According to HSE06, Sr₆CaSnB₆O₁₈ in R3̄ has a computed Eg^dir of 5.95 eV and a bandgap calculated with spin–orbit coupling (SOC) of 5.88 eV. According to HSE06, CdLi₂GeO₄ in Pmn2₁ has a computed Eg^dir of 4.34 eV. According to r2SCAN, SnPtS in Pca2₁ has a computed Eg^dir of 0.96 eV. At the HSE06 level, Sr6CdHf(BO3)6 in R-3 shows a computed Eg^dir of 5.92 eV, a volumetric mass density of 4.76 g cm⁻³ and a formation energy ΔEcp relative to the most competing phases of 1 meV/atom. According to HSE06, GaZnAsS in R3m has a computed Eg^dir of 1.92 eV and a bandgap calculated with spin–orbit coupling (SOC) of 1.81 eV. At the r2SCAN+U level, V₂HfO₆ in P4₂/mnm shows a computed Eg^dir of 0.91 eV and a bandgap calculated with spin–orbit coupling (SOC) of 0.84 eV. According to PBE0, CuFeO3 in R-3 has a computed Eg^dir of 2.64 eV, a volumetric mass density of 5.75 g cm⁻³ and a formation energy ΔEcp relative to the most competing phases of 157 meV/atom. At the r2SCAN+U+rVV10 level, Cu3(OH)2F4 in P21/c shows a computed Eg^dir of 2.64 eV. At the r2SCAN+rVV10 level, Ga₃CuAs₂Te₂ in P4̄m2 shows a computed Eg^dir of 0.40 eV. At the r2SCANh level, ZnBeGe₂As₄ in I4̄ shows a computed Eg^dir of 1.69 eV, a bandgap calculated with spin–orbit coupling (SOC) of 1.28 eV, a volumetric mass density of 5.13 g cm⁻³ and a formation energy ΔEcp relative to the most competing phases of 9 meV/atom. At the HSE06 level, ScAgS₂ in P3̄m1 shows a computed Eg^dir of 2.35 eV. According to HSE06, AlY₃O₆ in R3̄ has a computed Eg^dir of 6.41 eV, a volumetric mass density of 4.99 g cm⁻³ and a formation energy ΔEcp relative to the most competing phases of 55 meV/atom. At the HSE06 level, ZnCd₅O₆ in C2/m shows a computed Eg^dir of 1.07 eV and a bandgap calculated with spin–orbit coupling (SOC) of 1.02 eV. Experiment gives ZnCd5O6 (alloy, Fm-3m) an optical gap of 2.88 eV (film, optical absorption). According to HSE06, PtAgO₂ in P2/m has a computed Eg^dir of 2.09 eV. According to HSE06, Li2PbGeS4 in I-42m has a computed Eg^dir of 3.10 eV, a bandgap calculated with spin–orbit coupling (SOC) of 2.15 eV, a volumetric mass density of 4.21 g cm⁻³ and a formation energy ΔEcp relative to the most competing phases of -10 meV/atom. In the lab, it shows a band gap of 2.41 eV and a density of 4.244 g/cm³ (tetragonal, 173 K, calculated from X-ray cell). According to HSE06, stannite-type SnZnAg₂S₄ has a computed Eg^dir of 1.40 eV, a volumetric mass density of 4.72 g cm⁻³ and a formation energy ΔEcp relative to the most competing phases of 19 meV/atom. Experiment gives SnZnAg2S4 (pirquitasite, I-4) a density of 4.822 g/cm³ (X-ray density, natural mineral). According to HSE06, BaTe2O6 in Cmcm has a computed Eg^dir of 3.97 eV. At the HSE06 level, In₅Sc₃O₁₂ in Ia3̄d shows a computed Eg^dir of 3.30 eV. At the HSE06 level, AgAlTe2 in I-42d shows a computed Eg^dir of 2.06 eV. When it is measured, the band gap is 2.27 eV (chalcopyrite, 300 K). At the HSE06 level, calcite LuBO₃ shows a computed Eg^dir of 7.35 eV. According to HSE06, Cs₂S₃ in Cmc2₁ has a computed Eg^dir of 2.48 eV and a bandgap calculated with spin–orbit coupling (SOC) of 2.42 eV. According to HSE06, ZrHfO₄ in P4̄m2 has a computed Eg^dir of 6.04 eV and a bandgap calculated with spin–orbit coupling (SOC) of 5.96 eV. At the HSE06 level, VLi₂F₄ in Imma shows a computed Eg^dir of 4.61 eV. According to HSE06, Nb₂Ca₄O₉ in P2₁/c has a computed Eg^dir of 5.07 eV, a bandgap calculated with spin–orbit coupling (SOC) of 5.03 eV, a volumetric mass density of 4.25 g cm⁻³ and a formation energy ΔEcp relative to the most competing phases of -37 meV/atom. At the HSE06 level, BeO in F4̄3m shows a computed Eg^dir of 9.52 eV. As measured, BeO (P63mc) has a band gap of 10.4 eV. According to r2SCAN, ZrCuCsSe₃ in Cmcm has a computed Eg^dir of 0.53 eV. According to HSE06, Al₄BaO₇ in C2/c has a computed Eg^dir of 5.43 eV, a volumetric mass density of 3.58 g cm⁻³ and a formation energy ΔEcp relative to the most competing phases of 0 meV/atom. According to r2SCAN0, YSnF7 in P21 has a computed Eg^dir of 9.05 eV, a volumetric mass density of 4.26 g cm⁻³ and a formation energy ΔEcp relative to the most competing phases of 7 meV/atom. According to HSE06, AlCdAgTe₃ in Cm has a computed Eg^dir of 1.30 eV, a volumetric mass density of 5.39 g cm⁻³ and a formation energy ΔEcp relative to the most competing phases of 21 meV/atom. According to HSE06, TiSi₂O₆ in C2/c has a computed Eg^dir of 5.35 eV, a volumetric mass density of 3.17 g cm⁻³ and a formation energy ΔEcp relative to the most competing phases of 39 meV/atom. According to HSE06, EuLi₂GeSe₄ in I4̄2m has a computed Eg^dir of 1.86 eV. According to HSE06, SnCaSiO₅ in C2/c has a computed Eg^dir of 5.43 eV and a bandgap calculated with spin–orbit coupling (SOC) of 5.33 eV.